Calculated properties

Calculations on an O atom (bonded to 1 Ga and 2 Zn; 3.07 Å from the defect) at an O vacancy holding two H (charge 0; as two H on metals; the missing O was bonded to 1 Ga and 2 Zn; nearest metals Zn at 1.5 Å, Zn at 2.7 Å, Zn at 2.8 Å, Zn at 3.5 Å and Ga at 3.5 Å) in amorphous form of InGaZnO4 with r2SCAN (remark: not checked against measurements; a learned potential made the glass; the structure isn't a minimum in HSE06; includes a lasting rearrangement of the glass; with the core hole its sign may differ) yield an initial-state contribution to the O 1s binding energy shift from the average over O atoms in the defect-free film of 0.58 eV and an initial-state O 1s core-level binding energy shift relative to the same atom in the defect-free structure of 0.76 eV.

With LAK on r2SCAN geometries, we obtain for an O atom (bonded to 3 In and 1 Zn; 3.32 Å from the defect) at an O vacancy (charge +2; the missing O was bonded to 3 In and 1 Ga; nearest metals In at 2.2 Å, In at 2.3 Å, In at 2.4 Å, Ga at 2.4 Å and In at 3.1 Å) in In-Ga-Zn oxide (amorphous, 4:1:1 metal atomic ratio) (remark: such values missed their lab check; a learned potential made the glass) a ¹⁷O QCC (C_Q) of 2.65 MHz.

With RPBE on rescaled PBEsol geometries, we obtain for the (1 0 0) metallic rhodium surface (space group Fm-3m) (reconstruction not included) (remark: not checked against measurements) an electron work function of 4.89 eV. Experimentally, it has a work function of 5.3 eV (single crystal, (100) face, recommended value from a review of measurements).

With ωB97M-V//r2SCAN+rVV10, we obtain for the reaction AlMe3 → AlMe2* + Me* (AlMe3 = trimethylaluminium) on a-Al2O3 (7.2 OH/nm²) (cell footprint 1.11 nm²) (remark: r2SCAN+rVV10 missed its lab check on barriers; one patch of a glass that a learned potential made; other bonds change too; the slab has a lower form) an E_TS − E(separated reactants) of -1.28 eV.